First-principles data

With r2SCAN, we obtain for In2AlAsSb2(11-20) surface (space group No. 156) (4.5 Å film) a calculated band gap of 1.59 eV.
With HSE06@PBE, we obtain for CuPt-ordered Ga0.5Al0.5As(11-20) surface (space group No. 160) (8.0 Å film) a calculated band gap of 1.74 eV.
Calculations on the (11-20) surface of TaWMo (space group P3m1) (6.8 Å film) with rev-vdW-DF2 yield a calculated band gap of 0.00 eV.
With PBE0@PBE, we obtain for the (010) surface of LiAsSe2 (space group Cc) (13.5 Å film) a calculated band gap of 1.73 eV. Experiment gives bulk LiAsSe2 (Cc) an optical gap of 1.06 eV (at an unstated temperature).
With HSE06@PBE, we obtain for cesium monoxide (Cs2O) (space group No. 166) a calculated band gap of 1.79 eV. As measured, it has a band gap of 2.0 eV (n-type).
Calculations on RuGe(110) surface (space group No. 221) (17.2 Å film) with r2SCAN yield a calculated band gap of 0.00 eV. In the lab, bulk RuGe (B20 cubic, P213) shows a band gap of 0.15 eV (ceramic, electrical resistivity).
Calculations on In2AlAs3(100) surface (space group No. 119) (4.2 Å film) with HSEsol yield a calculated band gap of 2.23 eV.
With PBE+D4, we obtain for In3P2As(100) surface (space group No. 119) (6.3 Å film) a calculated band gap of 0.48 eV.